Calculated properties

alpha-Cr2O3, +1% (0001) biaxial strain by GGA-PBEsol → unit cell dimension a 4.903 Å, lattice constant c 13.59 Å, D_calc 5.352 g/cc, average distance from each atom to its closest neighbor 1.949 Å, minimum first-shell distance around O 1.949 Å, maximum first-shell O–neighbour separation r_max 2.004 Å; vs experiment: unstrained Cr2O3 (R-3c): a = 4.96, c = 13.584 Å; unstrained Cr2O3 (corundum, R-3c): density 5.21 g/cm³
Sn4STe3 (Pm) by WC (remark: doubtful: it includes the strain energy of another functional's geometry) → formation enthalpy -0.31 eV per atom
orthorhombic NiGe, -1.6% [100] uniaxial strain by r²SCAN → atomic volume 13.2 A^3/atom; vs experiment: unstrained NiGe (Pnma): volume 13.40 Å³/atom (diffraction)
cubic AgTe3 (Im-3m) by SCAN (remark: doubtful: it includes the strain energy of another functional's geometry) → formation enthalpy -0.04 eV per atom
HfVS4 (C2/m), no spin by GGA-PBE (remark: doubtful: it includes the strain energy of another functional's geometry) → ΔE with respect to the FM-initialized state 126.5 meV per V atom
diamond cubic Si by GGA-PBE → polycrystalline Poisson's ratio ν (Hill average) 0.215, Vickers hardness predicted by an empirical model 9.463 GPa, longitudinal sound velocity v_l (polycrystalline) 8.694 km s⁻¹, polycrystalline shear wave velocity 5.240 km s⁻¹, Θ_D (elastic) 631.0 K; vs experiment: Poisson's ratio 0.28 (diamond cubic, 300 K, (100) orientation), microindentation hardness 1150 kgf/mm², longitudinal speed of sound 9 km/s (cubic), transverse speed of sound 5.35 km/s (298 K, isotropic average from elastic moduli), Debye temperature 645 K (single crystal, 280 K)
SbTiNbO6 (P-1), +1% biaxial strain in the (001) plane by GLLB-SC (remark: doubtful) → average electron effective mass 2.72 m_e
rhombohedral RuCo (R-3m) by GGA-PBE (remark: not the ground state) → atomic volume 12.4 A^3/atom
monoclinic Ta3NbO10 (Pm) by SevenNet-l3i5 (machine-learned potential) → atomic volume 14.2 A^3/atom
monoclinic AlB5P6 (Cm), +0.8% [100] uniaxial strain by GFN1-xTB (tight binding) → atomic volume 13.5 A^3/atom
stannite-type Cu2CdSnTe4 by SevenNet-0 (machine-learned potential) → atomic volume 31.1 A^3/atom
cubic Ga4PAs3 (P-43m) by GGA-PBEsol (remark: without LO-TO splitting) → highest phonon wavenumber at q = 0 (without LO–TO splitting) 337 1/cm